Simulation summary

When electrons as charge carriers in ordered In1.5Ga0.5F3 in Fmmm is calculated with HSE06 + SOC, the S (900 K, doping 1e+18 cm⁻³) is -683 uV/K, the S (900 K, doping 1e+19 cm⁻³) is -485 uV/K, the S (900 K, doping 1e+20 cm⁻³) is -290 uV/K and the S (900 K, doping 1e+21 cm⁻³) is -110 uV/K. When p-type transport in Ga2CaAs2O7 in R32 is calculated with r2SCAN + SOC, the S (900 K, doping 1e+18 cm⁻³) is 841 uV/K, the S (900 K, doping 1e+19 cm⁻³) is 642 uV/K, the S (900 K, doping 1e+20 cm⁻³) is 444 uV/K and the S (900 K, doping 1e+21 cm⁻³) is 244 uV/K. When oP10-chromium tetraboride (at 600 K) is calculated with r2SCAN (remark: metallic, and in good metals electrons carry most of the heat; by r2SCAN, their part is 47 W/(m K) at 300 K; the lattice part leaves out scattering by electrons, so may be too high), the lattice thermal conductivity (κ_l) along [100] is 25 W/(m K), the b-axis lattice thermal conductivity is 32 W/(m K) and the lattice part of the thermal conductivity along c is 30 W/(m K). When zinc hexafluoroantimonate in P-1 is calculated with r2SCAN+rVV10 and r2SCAN, the frequency of the strongest IR mode is 585 cm-1, the maximum IR mode intensity is 425 km/mol, the combined IR intensity of all vibrational modes is 2925 km/mol and the frequency of the highest polar LO mode is 724 cm-1. When ordered ZnTe0.5S0.5 in Cm is calculated with r2SCAN (remark: signs depend on the cell's orientation), the second-order nonlinear coefficient d11 is 29.8 pm/V, the second-order nonlinear coefficient d32 is -21.5 pm/V, the second-order nonlinear coefficient d13 is -15.2 pm/V, the second-order nonlinear coefficient d33 is 12.7 pm/V, the second-order nonlinear coefficient d31 is 12.1 pm/V and the second-order nonlinear coefficient d12 is -9.57 pm/V. When strontium peroxide in P4_2/mnm is calculated with r2SCAN, the average volume per atom is 15.2 Å^3/atom. In the lab, SrO2 (I4/mmm) shows a volume of 13.76 Å³/atom (diffraction). When MnY3O6 in Cmc2_1 (at 300 K) is calculated with r2SCAN+U, the lattice thermal conductivity (κ_l) along [100] is 3.3 W/(m K), the b-axis lattice thermal conductivity is 2.9 W/(m K) and the lattice part of the thermal conductivity along c is 3.7 W/(m K). We ran r2SCAN+U on NiCu2GeO4 in P2/m and found that its vibrational Helmholtz free energy at 50 K is 67 meV/atom, its vibrational Helmholtz free energy at 100 K is 65 meV/atom, its vibrational Helmholtz free energy at 200 K is 56 meV/atom, its vibrational Helmholtz free energy at 298 K is 39 meV/atom, its vibrational Helmholtz free energy at 600 K is -49 meV/atom and its vibrational Helmholtz free energy at 1000 K is -220 meV/atom. We ran r2SCAN on yttrium oxytungstate in P2_12_12_1 (at 600 K) and found that its lattice heat conductivity is 2.0 W/(m K), its phonon thermal conductivity of the isotopically pure crystal is 2.0 W/(m K), its lattice thermal conductivity at a crystallite size of 100 nm is 1.7 W/(m K), its lattice contribution to the thermal diffusivity is 0.68 mm²/s, its volumetric heat capacity at constant volume is 2.95 MJ/(m³ K) and its anharmonic phonon linewidth as a percentage of phonon frequency (weighted by heat capacity) is 5.3. When electrons as charge carriers in SnCu4P10 in R3m is calculated with HSE06 + SOC, the S (900 K, doping 1e+18 cm⁻³) is -575 uV/K, the S (900 K, doping 1e+19 cm⁻³) is -388 uV/K, the S (900 K, doping 1e+20 cm⁻³) is -218 uV/K and the S (900 K, doping 1e+21 cm⁻³) is -89 uV/K. We ran r2SCAN + SOC on p-type transport in Ta2BaN4 in Cc and found that its S (900 K, doping 1e+18 cm⁻³) is 784 uV/K, its S (900 K, doping 1e+19 cm⁻³) is 586 uV/K, its S (900 K, doping 1e+20 cm⁻³) is 388 uV/K and its S (900 K, doping 1e+21 cm⁻³) is 193 uV/K. We ran r2SCAN on RhAgS2 in R-3m (remark: without LO-TO splitting) and found that its highest-frequency Γ mode without LO–TO splitting is 399 cm-1.